PBEsol gives orthorhombic Pt$_2$Ag$_5$Au$_5$ (Pmmm) (uniaxial strain ∥ [010]: +2%) a mean atomic volume of 17 Å^3/atom.

AM05 gives V2PdCu (P4/mmm) a mean atomic volume of 13 Å^3/atom.

PBEsol predicts that orthorhombic In$_2$AlBAs$_4$ (Amm2) has a mean atomic volume of 23 Å^3/atom.

r²SCAN predicts that HfTa3O6 (R-3) has a mean atomic volume of 14 Å^3/atom.

LDA predicts that tetragonal Ba$_2$SrInO (P4/mmm) has a mean atomic volume of 29 Å^3/atom.

r²SCAN predicts that monoclinic PtPdV$_6$Si$_4$ (Pm) (uniaxial strain ∥ [010]: -2%) has a mean atomic volume of 13 Å^3/atom.

r²SCAN gives trigonal Pb$_2$CdSnSe$_4$ (P3m1) a mean atomic volume of 36 Å^3/atom.

GAM predicts that tetragonal Tl$_5$AgO$_2$Te (P4/mmm) has a mean atomic volume of 33 Å^3/atom.

PBEsol predicts that orthorhombic IrMo3PtRu (Amm2) (under 4 GPa) has a mean atomic volume of 14 Å^3/atom.

r²SCAN gives triclinic Cd$_3$HgSeS$_3$ (P1) a mean atomic volume of 26 Å^3/atom.

r²SCAN gives orthorhombic Sr$_2$CaMgCl$_8$ (Cmmm) a mean atomic volume of 29 Å^3/atom.

PBEsol predicts that triclinic Cu$_2$AlGaSSe$_3$ (P1) has a mean atomic volume of 21 Å^3/atom.

MACE-MPA-0 (machine-learned potential) gives PdZn8 (I4/mmm) a mean atomic volume of 15 Å^3/atom.

CHGNet 0.3.0 (machine-learned potential) predicts that monoclinic NiPtAu$_2$Ag$_4$ (Pm) (biaxially strained by +3% in the (001) plane) has a mean atomic volume of 17 Å^3/atom.

PBEsol predicts that SrTa4O11 (P6322) (-1% uniaxial strain along [1-100]) has a mean atomic volume of 13 Å^3/atom. In experiments on unstrained SrTa4O11 (P6322), the volume is 13.05 Å³/atom (295 K, diffraction).

r²SCAN predicts that V3CrC4 (P4/mmm) has a mean atomic volume of 9 Å^3/atom.

SevenNet-l3i5 (machine-learned potential) gives CrPt2Zn (P4/mmm) (remark: doubtful: it relaxed to a cell whose proportions differ from the given one's by over 8%) a mean atomic volume of 14 Å^3/atom.

SevenNet-0 (machine-learned potential) gives cubic NaLi$_3$Nb$_4$O$_{12}$ (Im$\bar{3}$m) a mean atomic volume of 13 Å^3/atom.

rev-vdW-DF2 gives trigonal NbMo$_2$S$_3$Se$_3$ (P3m1) (uniaxial strain ∥ [1$\bar{1}$00]: -0.5%) a mean atomic volume of 19 Å^3/atom.

r²SCAN predicts that tetragonal In$_4$GaN$_5$ (I4/m) (uniaxial strain ∥ [100]: +0.8%) has a mean atomic volume of 12 Å^3/atom.

PET-OMat-S (machine-learned potential) gives rhombohedral Sn$_5$STe$_4$ (R$\bar{3}$m) (under 2 GPa) a mean atomic volume of 30 Å^3/atom.

rev-vdW-DF2 predicts that rhombohedral graphite (carbon) (uniaxial strain ∥ [0001]: -1%) has a mean atomic volume of 9 Å^3/atom. Measurements on unstrained C (R-3m) find a volume of 8.74 Å³/atom (diffraction).

r²SCAN+D3(BJ) predicts that trigonal VZrPt$_2$S$_8$ (P3m1) has a mean atomic volume of 19 Å^3/atom.

PBEsol predicts that tetragonal TaAg$_8$ (I4/mmm) (biaxially strained by +1.6% in the (001) plane) has a mean atomic volume of 17 Å^3/atom.